Formula & Symmetry & System & Theory & Remark & Result & experimental value \\
\hline
Tl$_{2}$LaRbBr$_{6}$ & No. 146 & Ba substituting for Rb, 1 in 4 & HSE06 & - & computed largest gap near E$_{F}$ 4.531 eV; computed energy gap between occupied and unoccupied states 0.151 eV; M$_{tot}$ per cell 1 μ_B; largest local magnetic moment (spin contribution) 0.050 μ_B & - \\
Al$_{3}$GaB$_{4}$N$_{8}$ & No. 8 & - & AK13 & - & computed largest gap near E$_{F}$ 4.949 eV; computed energy gap between occupied and unoccupied states 4.949 eV & - \\
tetragonal Rb2KTeH & P4/mmm & arsenic dopant on a tellurium site (As_Te), 1 of 8 replaced & HSE06 & - & computed largest gap near E$_{F}$ 1.382 eV; computed energy gap between occupied and unoccupied states 1.254 eV; M$_{tot}$ per cell 1 μ_B & - \\
calcium titanate-type Al$_{2}$MgO$_{4}$ & - & Ge substituting for O (next to 3 Al), 1 in 24 & r2SCAN & - & computed largest gap near E$_{F}$ 2.753 eV; computed energy gap between occupied and unoccupied states 1.002 eV & - \\
Al$_{2}$In$_{3}$AsSb$_{4}$ & No. 119 & Se substituting for As, 1 in 5 & r2SCAN+D3(BJ)-ATM & - & computed largest gap near E$_{F}$ 0.347 eV; computed energy gap between occupied and unoccupied states 0.000 eV & - \\
zinc blende HgS & - & Zn substituting for Hg, 6.25% Zn & HSE06 & doubtful: differences from other cells or methods may come from unequal k-meshes, smearings or other settings & computed largest gap near E$_{F}$ 0.520 eV; computed energy gap between occupied and unoccupied states 0.520 eV & HgS (F-43m): optical gap = 0.54 eV (film, absorption edge from transmission and reflection) \\
Ga$_{5}$In$_{3}$Te$_{4}$Se$_{4}$ & No. 6 & I substituting for Se (site 4 of 4), 1 in 8 & HSE06+D3(BJ) & - & computed largest gap near E$_{F}$ 1.046 eV; computed energy gap between occupied and unoccupied states 0.000 eV & - \\
Cu$_{2}$B$_{2}$S$_{3}$Se & No. 5 & P substituting for S (site 2 of 2), 1 in 12 & PBEsol & doubtful: the moment doesn't fit the electron count, so bands are partly filled on this k-mesh & computed largest gap near E$_{F}$ 1.243 eV; computed energy gap between occupied and unoccupied states 0.000 eV & - \\